[r2SCAN+D3(BJ)-ATM] AcCuOTe (space group P4/nmm) (remark: without LO-TO splitting): highest Γ-point phonon frequency = 406 cm⁻¹
[DFT-r2SCAN] ordered Zn0.5Cd0.5P2 (space group Pc), shear strain of +4.5% between the [010] and [001] directions: static ε_r = 10.4
[r2SCAN+D3(BJ)] Ti2Nb2SeS (space group Imma), +1.12% shear strain between [010] and [001]: calculated E_g = 0.00 eV
[AM05] GaNaTe2 (space group I-42d): highest Gamma-point phonon wavenumber of the calculated cell = 204.4 cm⁻¹
[DFT-PBEsol] BaCu2GaGe (space group I-4m2): stiffness matrix element C33 = 81.14 GPa, stiffness matrix element C44 = 44.54 GPa, orientationally averaged unscreened plasma frequency = 5.058 eV, intraband plasma frequency ω_p (E ∥ ab) = 5.698 eV, ħω_p,c = 3.436 eV, ρ × λ (directional average) = 12.64 10⁻¹⁶ Ω m²
[DFT-r2SCAN] Al2Ga3LuP6 (space group P3m1): hole effective mass (harmonic mean over directions) = 0.374 m_0
[r2SCAN+SOC] L12 PdPt3 (remark: doubtful): mean Fermi speed = 2.910 10⁵ m/s
[DFT-HSE06] Ac4N2O2Se (space group C2/m) (remark: doubtful: it includes the strain energy of another functional's geometry): formation energy from the elements = -2.09 eV/atom
[DFT-r2SCAN] MnNa2S4Sn (space group I-4): mean atomic volume = 25.4 Å³ per atom
[rVV10] Pt2S2Se4Zr (space group P3m1) (remark: without LO-TO splitting): highest Γ-point phonon frequency = 301 cm⁻¹
[PET-OMat-S (machine-learned potential)] Al8LaZr3 (space group P3m1): Voigt–Reuss–Hill shear modulus = 66.97 GPa, Young's modulus (Voigt–Reuss–Hill average) = 161.6 GPa, stiffness matrix element C11 = 194.1 GPa, stiffness matrix element C12 = 47.16 GPa, stiffness matrix element C13 = 52.49 GPa, stiffness matrix element C33 = 140.5 GPa
[optB88-vdW] lithium triniobate (space group Cm): calculated lowest direct bandgap = 2.341 eV [experimental value: LiNb3O8 (P21/c): band gap = 3.71 eV (powder, diffuse reflectance)]
[DFT-r2SCAN] Br6KPb2Tl (space group R3) (remark: without LO-TO splitting): highest Γ-point phonon frequency = 148 cm⁻¹
[r2SCAN+D3(BJ)] tellurium(IV) oxide (space group Pmc21): calculated E_g = 3.62 eV [experimental value: TeO2 (amorphous): optical gap = 3.37 eV]
[DFT-PBEsol] Al4As3In2Sb3 (space group P3m1): formation energy from the elements = -0.16 eV/atom
[rVV10] SiSnTe3 (space group P-31m): mean atomic volume = 32.5 Å³ per atom